DFT results

Crystal & Symmetry & System & experimental value & Functional & Remark & Mean atomic volume [Å³/atom] \\
\hline
monoclinic In4TeS3 & C2/m, #12 & ordered Cm structure with 0% unlike-atom pairs & - & PET-MAD-S 1.6 (machine-learned potential) & - & 26.6 \\
trigonal CdZn5Se4Te2 & P31m, #157 & - & - & SevenNet-l3i5 (machine-learned potential) & - & 26.6 \\
rhombohedral Na3VTe4 & R3m, #160 & P = 4.5 GPa & - & LDA & - & 24.4 \\
orthorhombic potassium tantalum oxide (KTaO3) & Pnma, #62 & P = 3 GPa & KTaO3 (Pm-3m) at ambient pressure: volume = 12.69 Å³/atom (298 K, diffraction) & CHGNet 0.3.0 (machine-learned potential) & - & 15.1 \\
Nb4TiC4 & I4/m & - & - & r²SCAN & - & 12.3 \\
hexagonal CdAl2HfO6 & P-6m2, #187 & - & - & SevenNet-0 (machine-learned potential) & - & 12.6 \\
VZn5Ag2 & I4/mmm & - & - & PBEsol & - & 14.4 \\
trigonal Cd4TaNbO9 & P3c1, #158 & - & - & PET-OMat-S (machine-learned potential) & - & 13.6 \\
tetragonal CsKCuBrCl6 & P4/nmm, #129 & - & - & MACE-MPA-0 (machine-learned potential) & - & 31.9 \\
tetragonal Pb3SnS4 & P4/mmm, #123 & Pm-3m atomic arrangement & - & r²SCAN & - & 26.2 \\
Zr8SiC3 & R-3m & at 4 GPa & - & PBEsol & - & 17.7 \\
BaSr2CdTe4 & P2/m & - & - & MACE-MPA-0 (machine-learned potential) & - & 37.4 \\
rhombohedral Pd4CoCu3O8 & R-3m, #166 & - & - & PBEsol & - & 10.7 \\
tetragonal TaNb6 & I4/mmm, #139 & - & - & PBEsol & - & 17.5 \\
rock-salt CdTe & Fm-3m & -0.75% biaxial strain in the (110) plane & unstrained CdTe (F-43m): volume = 34.01 Å³/atom (diffraction) & MS-B86bl & - & 27.8 \\
epsilon-bismuth trioxide & Pccn, #56 & - & volume = 17.62 Å³/atom (293 K, diffraction) & SevenNet-0 (machine-learned potential) & doubtful: it relaxed to a cell whose proportions differ from the given one's by over 8% & 20.7 \\
hexagonal HfTiGe & P-62m, #189 & uniaxially strained by +2% along [11-20] & - & PBEsol & - & 17.4 \\
triclinic C6H22Br4N2Sn & P-1, #2 & P = 3 GPa & - & HSE06+D3(BJ) & - & 9.7 \\
orthorhombic Ta3C2 & Cmcm, #63 & - & - & HSE06 & - & 12.4 \\
tetragonal Pt5InGe & P4/mmm, #123 & - & - & HISS & - & 16.1 \\
triclinic C20H20AsF6O4S12 & P-1, #2 & P = 2 GPa & C20H20AsF6O4S12 (P-1) at ambient pressure: volume = 12.47 Å³/atom (293 K, diffraction) & rVV10 & - & 10.8 \\
tetragonal Ge2TeSe & P4/mmm, #123 & - & - & r²SCAN+rVV10 & - & 24.1 \\
monoclinic Cu4TiPbS4Se2 & Cm, #8 & - & - & PBEsol & - & 20.1 \\
trigonal In2Al4As5Sb & P3m1, #156 & +0.5% isotropic strain within the (0001) plane & - & MACE-MPA-0+D3(BJ) (machine-learned potential) & - & 25.7 \\